DFT results

With PBEsol, we obtain for YCl3 [P63/m] a maximum zone-centre phonon frequency ω_max of the modelled cell of 268.0 cm-1.
Calculations on the (001) surface of Pt2Mo-type VNi2 [Immm] (3.8 Å film) with MACE-MPA-0 (machine-learned potential) yield a surface energy γ of 2.5 J m⁻².
Calculations on N substituting for S in cinnabar (HgS) [P3221] (1 in 12) with PET-OMat-S+D3(BJ) (machine-learned potential) yield a ΔE_sub of 3.6 eV.
Calculations on a neutral vacant Zn site (Va_{Zn}) (site 2 of 2) in Mg3CdZn2O6 [P3m1, #156] (36-atom cell) with PBEsol (remark: doubtful: the moment doesn't fit the electron count, so bands are partly filled on this k-mesh) yield a M_tot per cell of 1.539 μB and a largest local spin magnetic moment μ_spin of 0.303 μB.
Calculations on SnGeO4 [Cmmm] with PBEsol yield an a of 6.456 Å, a unit-cell edge length b of 6.560 Å and a lattice parameter c of 3.054 Å.
Measurements on CdS (P63mc) find an electron affinity of 4.5 eV (approximate value). Calculations on a (10-10) slab of cadmium monosulfide (CdS) [P6_3/mmc, #194] (13.2 Å film) with LDA yield a conduction band minimum below the vacuum level of 5.4 eV.
Calculations on substitutional Ga on the Si site (Ga_{Si}) (next to 2 Si, 3 Ti and 4 Zr) in ordered Zr0.5Ti0.5Si [Pmn2_1, #31] (1 in 16) with r2SCAN yield an a of 3.718 Å, a unit-cell edge length b of 6.770 Å, a lattice parameter c of 5.185 Å, a mean dopant-site bond length (CN = 9) of 2.684 Å and a volume change per atom of 0.583 %.
Calculations on a (010) slab of ordered Ge0.5Si0.5O2 [P2_12_12, #18] (4.7 Å film) with MACE-MPA-0 (machine-learned potential) yield a surface energy γ of 0.6 J m⁻².
Calculations on W3MoS4Se4 [P3m1, #156] with PBE+D3(BJ) yield a calculated maximum bandgap in the neighbourhood of the Fermi energy of 0.701 eV and a calculated highest occupied to lowest unoccupied eigenvalue gap of 0.701 eV.
With PBE, we obtain for the (001) surface of Hf2TiN3 [Immm] (14.2 Å film) an electron work function of 3.7 eV.
Experimentally, AgCl (Fm-3m) has a smallest direct gap of 5.1 eV (roughly, at an unstated temperature, from the absorption edge). With LDA, we obtain for rock-salt silver monochloride a calculated direct band gap of 2.667 eV.
With LDA, we obtain for a two-dimensional (2D) nanosheet of SnPt2S3Se3 [Cm, #8] (1 layer) a cleavage energy E_cl of 0.4 J m⁻².
With PET-OMAD-S (machine-learned potential), we obtain for Pd3BiSbSe2 [C2/m] a ΔE_f of -0.4 eV atom⁻¹.
With PBEsol, we obtain for a neutral H interstitial defect (H_{i}) in cubic cobaltosic oxide (28-atom cell) (remark: doubtful) a M_tot per cell of 0.992 μB and a largest local spin magnetic moment μ_spin of 1.995 μB.
With MACE-MPA-0 (machine-learned potential), we obtain for a neutral vacant Co site (Va_{Co}) in L12 TaCo3 (32-atom cell, Co-rich) an energy of formation of 2.0 eV.
With HSE06@PBE, we obtain for a (11-20) slab of GaBAs2 [R3m, #160] (14.9 Å film) an ionization potential (IP) of 4.9 eV.
With PBE, we obtain for a (11-20) slab of Ga2AlAsSb2 [P3m1, #156] (8.6 Å film) a conduction band minimum below the vacuum level of 3.9 eV.
Calculations on the (001) surface of rock-salt LaAs [Fm-3m] (6.1 Å film) with PBEsol yield a calculated band-gap energy of 0.0 eV.
Calculations on a (110) slab of ordered LiCl0.5Br0.5 [P4/mmm, #123] (5.3 Å film) with PBE+D3(BJ) yield a conduction band minimum below the vacuum level of 1.5 eV.
Calculations on a neutral native Nb interstitial (Nb_{i}) in NbMoGe4 [Pmc2_1, #26] (24-atom cell, from the pure elements) with PBE (remark: doubtful: it includes the strain energy of another functional's geometry) yield an energy of formation of 4.6 eV.
With PBE, we obtain for a (001) slab of KSbSe2 [P2/c, #13] (12.5 Å film) a conduction band minimum below the vacuum level of 3.7 eV.
With PBE+D3(BJ), we obtain for Bi substituting for Se in ZrHfS3Se [P3m1] (1 in 4) a calculated highest occupied to lowest unoccupied eigenvalue gap of 0.000 eV.
With r2SCAN, we obtain for a (101) slab of IrCoSi4 [P4/mmm, #123] (6.4 Å film) a calculated band-gap energy of 0.0 eV.
Calculations on a (001) slab of rock-salt nickel monohydride (11.2 Å film) with PBE yield an electron work function of 4.8 eV.